First-principles data

compound  symmetry  case  theory  remark  highest zone-center phonon frequency [cm⁻¹]  measured
Pt₃RhIrLa  Imma  -  GGA-PBEsol  without LO-TO splitting  247  -
ThNa₂P₂  P-3m1  -  GGA-PBEsol  without LO-TO splitting  259  -
carbon bisulfide  Cmce  -  r2SCAN+D3(BJ)  without LO-TO splitting  1575  highest zone-centre phonon = 1530 cm⁻¹ (ATR infrared)
Ti₂Co₄GeAl  P4/mmm  -  MACE-MPA-0 (machine-learned potential)  without LO-TO splitting  346  -
W2Ta3Ni  P4/mmm  -  EAM (force field)  without LO-TO splitting  205  -
UKF₆  R-3  -  SevenNet-0 (machine-learned potential)  without LO-TO splitting  559  -
C₁₈H₁₀Cl₂O₂S₂  P-1  -  PET-MAD-S 1.6+D3(BJ) (machine-learned potential)  without LO-TO splitting  3199  -
In₇N₂PAs₄  Imm2  -  PET-OMAD-S+D3(BJ) (machine-learned potential)  without LO-TO splitting  418  -
Sn₂AuNi₉  P4/mmm  -  MACE-MPA-0 (machine-learned potential)  without LO-TO splitting  235  -
AuPdCa  Imma  -  GGA-PBEsol  without LO-TO splitting  232  -
Cu₂ScYO₄  P-3m1  -  SevenNet-l3i5 (machine-learned potential)  without LO-TO splitting  727  -
Cd₃Mg₃S₄Se₂  P3m1  -  PET-OMAD-S (machine-learned potential)  without LO-TO splitting  361  -
Mo4Ag  I4/m  -  PET-OMat-S (machine-learned potential)  without LO-TO splitting  219  -
C₃₆H₃₀N₄  P-1  -  rVV10  without LO-TO splitting  3131  -
MoNb₂ZrSi₄  R-3m  -  PET-OMAD-S (machine-learned potential)  without LO-TO splitting  386  -
FeNi5  Cmmm  -  EAM (force field)  without LO-TO splitting  315  -
Al₆Pd₂Ni₂Ca  Amm2  -  PET-OMat-S (machine-learned potential)  without LO-TO splitting  337  -
GaBN₂  R3m  -  HSE06  without LO-TO splitting  1093  -
MgNi₈  I4/mmm  -  GGA-PBEsol  without LO-TO splitting  361  -
wurtzite mercury(II) telluride  -  on the lattice of CdTe  r²SCAN  without LO-TO splitting  136  HgTe (zinc blende, F-43m): highest zone-centre phonon = 116 cm⁻¹ (film, 1.5 K, resonant Raman scattering)
Sn₂Ti₃Zr₃Ge  P-62m  -  PET-OMat-S (machine-learned potential)  without LO-TO splitting  299  -
TaSiNi₁₂Ga₂  I4/mmm  -  MACE-MPA-0 (machine-learned potential)  without LO-TO splitting  276  -
Y₃Ba₇S₂  Cmmm  -  GGA-PBEsol  without LO-TO splitting  207  -
Al₂Mn₇O₆  C2/m  -  PET-OMat-S (machine-learned potential)  without LO-TO splitting  557  -